Computed values

1. rhombohedral BiI3 [R-3]: DFT (r2SCAN) electronic permittivity 6.07; vs experiment: electronic permittivity = 7.1 (in the basal plane)
2. ZnSnGeO5 [C2/c, #15]: hybrid DFT (HSE06) volume 13.0 Å³ per atom
3. Ti2NbP2H2 [R-3m, #166]: DFT (r2SCAN) calculated band gap 0.00 eV
4. BeSe [Fm-3m]: DFT (r2SCAN) volume 14.9 Å³ per atom
5. Li3TlHgTe3 [Pmm2]: hybrid DFT (HSE06) calculated band gap 1.63 eV
6. Zn2SnGeAs4 [I-4, #82]: DFT (r2SCAN) magnetic moment 0.00 μB per atom
7. iron(III) antimonate [Cmmm, #65]: DFT (r2SCAN) magnetic moment 0.00 μB per atom
8. YScCl3 [C2/m, #12]: hybrid DFT (HSE06) calculated band gap 1.24 eV
9. HfPtZn [Cmcm, #63]: DFT (r2SCAN) volume 17.0 Å³ per atom
10. LiMgIrAl [F-43m]: DFT-PBEsol resistivity at 300 K of a square wire 8 nm wide 19.5 μΩ cm
11. AcPt2Be2C [I4/mmm, #139]: DFT-PBEsol density 11.90 g/cm³, states at Fermi level 0.36 per eV per atom
12. Mg3Pd4Ga [Im-3m, #229]: DFT-PBEsol formation energy -0.71 eV per atom